First-principles data

InGa2Al3Sb6 in P3m1, #156, (11-20) biaxial strain, ε = -2% by r2SCAN50 → computed band gap 2.8 eV
RbCaH2F in P4/mmm, #123, uniaxial strain ∥ [100]: +1.6%, transverse dimensions constant by DFT (r2SCAN) (remark: without LO-TO splitting) → highest optical phonon frequency at Γ 1146 cm⁻¹
Ca3Ag2Zn2P4 in P-3m1, #164 by PET-OMat-S (machine-learned potential) → bulk modulus B_0 64 GPa
Ca2Mg3InZn6 in I4mm, #107 by DFT (r2SCAN) → average DOS within approximately ±0.4 eV of the Fermi level 0.343 states/eV per atom, highest Γ-point phonon frequency of the simulation cell 240.7 cm⁻¹
ScGaAlN3 in I4mm, #107, at p = 10 GPa by DD-PBE0 → computed band gap 1.4 eV
MgYNi2Bi2 in P-3m1, #164 by MS0 → V/N 20 A^3/atom
tetragonal platinous sulfide, uniaxially strained by +2% along [100] by DFT-PBEsol → V/N 19 A^3/atom; vs experimental value: unstrained PtS (P42/mmc): volume = 18.36 Å³/atom (diffraction)
CaPtCuSi2 in I-4m2, #119 by optPBE-vdW → formation enthalpy -0.6 eV atom⁻¹
Ga7PSb6 in I-4m2, #119 by PET-OMAD-S (machine-learned potential) → V/N 27 A^3/atom
Zn3InAlS6 in R3m by rev-vdW-DF2 (remark: doubtful: it includes the strain energy of another functional's geometry) → formation enthalpy -0.8 eV atom⁻¹
AlB4P3As2 in R3m, at 6 GPa by DFT (LDA) → V/N 13 A^3/atom
ordered Mg0.5Hg0.5S in R3m, #160, at the lattice parameters of MgCdS2 by WC → computed direct gap E_g,dir 0.773 eV